Computed values

Formula & Space group & System & Theory & Remark & Result & measured \\
\hline
cubic perovskite strontium hafnate & - & - & GGA-PBEsol & - & CBM effective mass 0.46 m_0 & - \\
SnSi₂ & I4̄m2 & biaxially strained by +0.8% in the (110) plane & GFN1-xTB (tight binding) & - & energy difference ΔE with respect to the unstrained lattice 0.954 meV/atom; avg. in-plane stress (+ = tension) 0.757 GPa & - \\
LiCuTi₄S₈ & F4̄3m & uniaxial [111] strain of +1% & GGA-PBEsol & - & calculated band gap Eg 0.0 eV & - \\
KAu₃S₂ & C2/m & biaxially strained by -2.25% in the (001) plane & PBE+D3 & - & calculated band gap Eg 1.1 eV & - \\
InAlO2 & R-3m & on the lattice of HgAlO2 & GGA-PBE & - & DOS within ~0.2 eV of EF 0.119 states/eV per atom & - \\
LiAg₂Al & Pm3̄m & - & PET-MAD-S 1.6 (machine-learned potential) & - & incompressibility 72 GPa & - \\
Pb₂SnHgTe₄ & I4/mmm & - & GGA-PBE & doubtful: it includes the strain energy of another functional's geometry & relative energy vs. P4mm ordering 2.190 meV/atom & - \\
MnPd & C2/m & 6 GPa & GGA-PBEsol & - & DOS within ~0.4 eV of EF 0.775 states/eV per atom; maximum local spin moment 3.436 μB & MnPd (P4/mmm) at ambient pressure: ordered moment = 4.4 μB (for Mn, neutron diffraction) \\
nickel diselenide & Pa3̄ & - & DFT-LDA & - & atomic volume 16 Å³ per atom & volume = 17.67 Å³/atom (diffraction) \\
B-alpha cesium tin iodide & - & uniaxial [001] strain of +1.6%, laterally clamped & PET-OMAD-S (machine-learned potential) & - & energy difference ΔE with respect to the unstrained lattice 1.369 meV/atom; stress along the uniaxial loading direction (positive for tension) 0.565 GPa & - \\
Nb₈AsP₇ & C2 & - & GGA-PBEsol & doubtful: it includes the strain energy of another functional's geometry & ΔHf -1.0 eV atom⁻¹ & - \\
GaAlAs₂ & P3m1 & - & GGA-PBE & without LO-TO splitting & highest optical phonon frequency at Γ 344 cm-1 & - \\
B1 barium oxide & - & - & GW (G0W0 from PBE) & - & calculated band gap Eg 3.3 eV & band gap = 4.2 eV (single crystal) \\
TlO₄F & F4̄3m & - & SevenNet-l3i5 (machine-learned potential) & - & frequency of the lowest Γ-point optical mode (negative values denote imaginary frequencies) -570.8 cm-1 & - \\
MgF2 & Pa-3 & at 5 GPa & GGA-PBEsol & - & frequency of the lowest Γ-point optical mode (negative values denote imaginary frequencies) 112.5 cm-1; ⟨ε∞⟩ 2.108; static refractive index n(0) averaged over directions 1.452; linear birefringence (e-ray index minus o-ray index) 0.000 & MgF2 (P42/mnm) at ambient pressure: refractive index = 1.389 (polycrystal, at 587.6 nm, hot-pressed, Irtran 1), size of the birefringence = 0.012 (single crystal, green light, optically positive); MgF2 (rutile, P42/mnm) at ambient pressure: electronic permittivity = 1.9 \\
RuIrGeSi & P21 & - & r²SCAN+rVV10 & doubtful: it includes the strain energy of another functional's geometry & ΔHf -0.4 eV atom⁻¹ & - \\